Calculated properties

compound	symmetry	system	functional	result	experiment
monoclinic InNb<sub>3</sub>O<sub>9</sub>	Pc	(010) slab	r²SCAN+rVV10	surface energy 1.11 J/m²	-
Ca3SnTe4	P4/mmm	-	a model fitted to full electron-phonon transport (PBEsol, on bands fitted to HSE06's, with spin-orbit coupling)	best power factor with holes, as a mean over directions, by a model fitted to full matrix elements 13 μW/(cm K²); best power factor with electrons, as a mean over directions, by a model fitted to full matrix elements 6.8 μW/(cm K²)	-
tetragonal Cu<sub>3</sub>Ag<sub>2</sub>	P4/nmm	-	r2SCAN	volume 13.8 Å³ per atom	-
monoclinic SrAgO<sub>2</sub>	C2/m	-	HSE06	static dielectric constant 13.9	-
SrRuO4	I41/a	-	r2SCAN	volume 14.6 Å³ per atom	-
Ag2MgSiTe4	I-42m	-	r2SCAN	bulk modulus 44 GPa	-
cubic ordered In<sub>0.75</sub>Al<sub>0.25</sub>Sb	P-43m	-	r²SCAN+rVV10	shear modulus 24 GPa; Young's modulus 63 GPa	-
Mn6Co5Ge	Cmmm	-	r2SCAN	density 7.96 g/cm³; energy above competing phases 43 meV/atom; cohesive energy 4.10 eV/atom; states at Fermi level 0.56 per eV per atom	-
CaGa2O4	P21	-	r²SCAN, of the electrons alone, at long wavelengths	birefringence 0.041; refractive index 1.809	CaGa2O4 (phase not stated): refractive index 1.751 (at 589 nm, least principal value)
tetragonal BaTi<sub>2</sub>As<sub>2</sub>O	P4/mmm	-	r2SCAN	shear modulus 43 GPa; Young's modulus 111 GPa	-
tetragonal Li<sub>2</sub>Ag<sub>7</sub>Ga<sub>3</sub>	I4/mmm	-	r2SCAN	magnetic moment 0.00 μB per atom	-
L21 Fe<sub>2</sub>CrAl	-	-	r²SCAN+DMFT at 600 K with a fixed double counting, paramagnetic, with an assumed rate for phonons	resistivity at 600 K by DMFT 157 μΩ cm	-
tetragonal BaSe<sub>3</sub>	P-42<sub>1</sub>m	-	HSE06	theoretical least direct gap 1.99 eV	smallest direct gap 1.7 eV (powder, optical absorption edge)
trigonal YGaTeO<sub>6</sub>	P-31c	(11-24) slab	r2SCAN	surface energy 1.32 J/m²	-
orthorhombic ScB<sub>3</sub>O<sub>6</sub>	Ibam	temperature: 300	HSE06	lattice thermal conductivity along c at 300 K by the Boltzmann equation in HSE06 9.23 W/(m K)	-
hexagonal Ti<sub>2</sub>CAs	P6<sub>3</sub>/mmc	-	r2SCAN	phonon-limited resistivity at 300 K 40.0 μΩ cm	-